Simulation summary

When NaLiY2O4 (C2) is calculated with DD-r2SCANH with spin-orbit coupling, the theoretical electronic band gap is 7.37 eV.

We ran DFT-HSE06 on SiOSe (Cmc21, No. 36) and found that its theoretical electronic band gap is 4.12 eV.

We ran DFT-r2SCAN on Bi4MgNb2O12 (Fmm2, No. 42) and found that its theoretical electronic band gap is 3.48 eV.

We ran DFT-HSE06 on BaMnZnP2 (I-4m2) and found that its theoretical electronic band gap is 0.79 eV.

When Hg3Se2Cl2 (P-4m2, No. 115) is calculated with DFT-HSE06, the theoretical electronic band gap is 0.75 eV. Experimentally, Hg3Se2Cl2 (I213) has a band gap of 3.2 eV (diffuse reflectance).

When K3NbWO7 (P21/m, No. 11) is calculated with DFT-HSE06, the theoretical electronic band gap is 3.01 eV.

When Ba2(O2)F2 (C2/m, No. 12) is calculated with DFT-HSE06, the theoretical electronic band gap is 5.06 eV.

When GaSeI (P3m1, No. 156) is calculated with DFT-HSE06, the theoretical electronic band gap is 0.87 eV.

When Rb2O2·2H2O (Immm, No. 71) is calculated with DFT-HSE06, the theoretical electronic band gap is 4.79 eV.

When O3-NaScO2 is calculated with rev-vdW-DF2, the theoretical electronic band gap is 4.02 eV.

When Li2TiCl6 (P-31m, No. 162) is calculated with r2SCAN+rVV10, the theoretical electronic band gap is 2.41 eV.

When Rb2TeO3 (P-3) is calculated with DFT-HSE06, the theoretical electronic band gap is 4.77 eV.

When ordered Cd0.5Zn0.5O (I-42d, No. 122) is calculated with DFT-HSE06, the theoretical electronic band gap is 1.47 eV.

We ran DFT-r2SCAN on BaGe3 (I4/mmm, No. 139) and found that its theoretical electronic band gap is 0.00 eV. In the lab, it shows a band gap of 0 eV (a metal, no gap).

We ran GW (G₀W₀@r2SCAN) on KSnVO4 (Cmcm, No. 63) (start: r²SCAN) and found that its theoretical electronic band gap is 3.88 eV.

We ran DFT-r2SCAN on RbCaI3 (Pnma, No. 62) and found that its theoretical electronic band gap is 4.66 eV.

When aluminum monoxycarbide (R-3m, No. 166) is calculated with DFT-HSE06, the theoretical electronic band gap is 1.37 eV.

When PtGa4 (Im-3m) is calculated with DFT-r2SCAN, the theoretical electronic band gap is 0.00 eV.

When Na2LiNbS4 (I-4, No. 82) is calculated with DFT-HSE06, the theoretical electronic band gap is 3.27 eV.

When SbAsO3 (Pbca) is calculated with HSE06+D3, the theoretical electronic band gap is 3.45 eV.

When ZrH2O (P63/mmc) is calculated with DFT-HSE06, the theoretical electronic band gap is 0.00 eV.

We ran DFT-HSE06 on sodium aurate (Cmcm, No. 63) and found that its theoretical electronic band gap is 2.81 eV.

When Rb2PtH6 (Fm-3m, No. 225) is calculated with DFT-HSE06, the theoretical electronic band gap is 5.08 eV.

We ran DFT-r2SCAN on Cs2MoAs2 (R-3, No. 148) and found that its theoretical electronic band gap is 0.00 eV.

When K2CdCl2F2 (I4/mmm) is calculated with an optimally tuned hybrid with spin-orbit coupling, the theoretical electronic band gap is 8.02 eV.

When CaZnSi (P63/mmc) is calculated with DFT-HSE06, the theoretical electronic band gap is 0.00 eV.

We ran DD-r2SCANH on CASN (Cc, No. 9) and found that its theoretical electronic band gap is 5.59 eV. When CaAlSiN3 (orthorhombic, Cmc21) is measured, the band gap is 4.91 eV.

When rubidium hydride (Cmcm, No. 63) is calculated with DFT-HSE06, the theoretical electronic band gap is 3.61 eV. Experiment gives RbH (Fm-3m) a band gap of 4.91 eV (powder, optical transmission).

When Rb2CS3 (Fmm2, No. 42) is calculated with DFT-HSE06, the theoretical electronic band gap is 2.48 eV.

We ran DFT-HSE06 on TiGeO3 (R-3, No. 148) and found that its theoretical electronic band gap is 1.99 eV.

When TmAg2AsS4 (P1, No. 1) is calculated with DFT-HSE06 (remark: 4f levels left out), the theoretical electronic band gap is 1.58 eV.

We ran DFT-HSE06 on LiMg4Sb3 (R-3m) and found that its theoretical electronic band gap is 0.83 eV.